How well do first-principles methods describe osarsite (OsAsS) (P21/c)?

Band gap. Calculations give 1.24 eV with PW91, 1.34 eV with TASK, 1.21 eV with revPBE, 1.21 eV with GGA-PBEsol, 1.19 eV with rev-vdW-DF2, 1.83 eV with QSGW, 1.23 eV with DFT-LDA, 1.91 eV with HSE, 1.27 eV with r²SCAN, 1.84 eV with GLLB-SC, 1.28 eV with r²SCAN+rVV10 and 1.47 eV with G0W0 with spin-orbit coupling. In the lab it is 1.3 eV (powder, 300 K, optical).

Density. Calculations give 10.14 g/cm³ with GGA-PBEsol, 10.03 g/cm³ with r²SCAN, 10.2 g/cm³ with HSE and 10.11 g/cm³ with r²SCAN+rVV10. Experiment gives 10.07 g/cm³ (arsenopyrite type, 298 K, X-ray density).